| Compound | Space group | Case | Theory | Remark | Result | measured |
|---|---|---|---|---|---|---|
| LaNa2O6I | R-3 | - | DSH | - | calculated largest Eg near the Fermi energy 6.616 eV; calculated HOMO-LUMO gap 6.616 eV | - |
| Ag4Au7Pd | P-1 | neutral silver-on-gold antisite defect (site 4 of 4), 24-atom simulation cell | DFT-PBEsol | - | electronic DOS in a window of about ±0.4 eV centered on the Fermi energy 0.277 states/eV per atom | - |
| (100)-oriented GaIn5As2Sb4 surface | C2 | film thickness 20.1 Å | BEEF-vdW | doubtful: it includes the strain energy of another functional's geometry | E_surf 0.4 J/m2 | - |
| Lu4Sr3O9 | R3 | zirconium atom occupying a lutetium lattice site (site 3 of 4), substitution level 1/8 | DFT-PBEsol | - | net spin magnetisation per cell 1 μ_B; largest local magnetic moment (spin contribution) 0.056 μ_B | - |
| Ca3Cu2Zn2P4 | P-3m1 | neutral Ca vacancy (next to 6 Cu and 6 P), 33-atom cell, from the pure elements | DFT-r2SCAN | - | defect formation energy 3.8 eV | - |
| (11-20)-oriented CdMgSe2 surface | R-3m | film thickness 7.9 Å | DFT-PBEsol | - | E_vac − E_VBM 5.1 eV | - |
| ScLiSi2O6 clinopyroxene | C2/c | - | DFT-HSE06 | - | unit cell dimension a 9.805 Å; length of lattice vector b 9.005 Å; lattice parameter c 5.366 Å | a = 9.805, b = 8.949, c = 5.358 Å (powder, 295 K, X-ray diffraction, on the paper's own axes) |
| Sc2Zr2BiAs | I4mm | - | SOGGA | - | electronic DOS in a window of about ±0.4 eV centered on the Fermi energy 0.866 states/eV per atom | - |
| (110)-oriented Mo4W2Nb surface | I4mm | film thickness 11.1 Å | HISS | doubtful | electronic DOS in a window of about ±0.2 eV centered on the Fermi energy 0.505 states/eV per atom | - |
| Sc2C | P-3m1 | Re substituting for Sc, 1 in 18 | DFT-HSE06 | - | substitutional energy 1.5 eV | - |
| Co4FeHf | F-43m | gold atom occupying a cobalt lattice site, substitution level 1/16 | DFT-r2SCAN | - | unit cell dimension a 6.778 Å; mean dopant-site bond length (CN = 6) 2.516 Å; relative variation of the volume per atom 3.152 % | - |
| CuFeSb | R3m | Co substituting for Cu (8-fold site), 1 in 8 | DFT-PBEsol | - | electronic DOS in a window of about ±0.4 eV centered on the Fermi energy 0.665 states/eV per atom; degree of spin polarisation around EF -14.57 %; largest local magnetic moment (spin contribution) 2.597 μ_B | - |
| GaPd2LaGe | P4/nmm | neutral carbon at an interstitial site, 30-atom simulation cell | DFT-r2SCAN | - | electronic DOS in a window of about ±0.4 eV centered on the Fermi energy 0.563 states/eV per atom | - |
| (100)-oriented Y2Ge3N4O3 surface | P-421m | film thickness 11.7 Å | DFT-HSE06 | - | ⟨dNN⟩ 1.872 Å; geometric slab thickness excluding atomic radii 10.73 Å; smallest interatomic separation 1.740 Å | - |
| SnC7 | P-43m | - | DFT-r2SCAN | - | hole conductivity effective mass (directional harmonic mean) 0.346 m₀; ΔH_mix from the Fd-3m end members Sn and C 1352 meV atom⁻¹ | - |
| (101)-oriented GaFe5Ti4 surface | P4/mmm | film thickness 11.4 Å | DFT-PBEsol | - | work function Φ 3.8 eV | - |
| rock-salt InAs | Fm-3m | zirconium atom occupying an indium lattice site, substitution level 1/16 | DFT-PBEsol | - | electronic DOS in a window of about ±0.4 eV centered on the Fermi energy 0.504 states/eV per atom | - |
| Cu2Rb2STe | Amm2 | neutral copper-on-tellurium antisite defect, 36-atom supercell, elemental reference states | MACE-MPA-0 (machine-learned potential) | - | defect formation energy 3.3 eV | - |
| Cd2BaCs2Se4 | C2/m | - | DFT-PBEsol | - | incompressibility 20 GPa | - |
| Sn4NiCoPd | P1 | - | DFT-r2SCAN | - | V/N 19 Å^3/atom | - |
| AlAg2Mn2S6 | - | (010) film, ~10 Å thick, indexed on the ordered crystal's axes | DFT-r2SCAN | - | CBM depth below vacuum 5.3 eV | - |
| In5Rb6GeAs6 | C2/m | small pair separation | SCAN+rVV10 | doubtful: it includes the strain energy of another functional's geometry | binding energy Eb of the defect pair (negative for attraction) -0.277 eV | - |
| (100)-oriented gamma-TeO2 surface | P212121 | film thickness 8.6 Å | DFT-PBEsol | - | CBM depth below vacuum 3.9 eV | - |
| 1T-VS2 | - | lead atom occupying a vanadium lattice site, substitution level 1/9 | r2SCAN+D3(BJ) | - | unit cell dimension a 3.363 Å; lattice parameter c 5.612 Å; mean dopant-site bond length (CN = 6) 2.601 Å; relative variation of the volume per atom 5.632 % | - |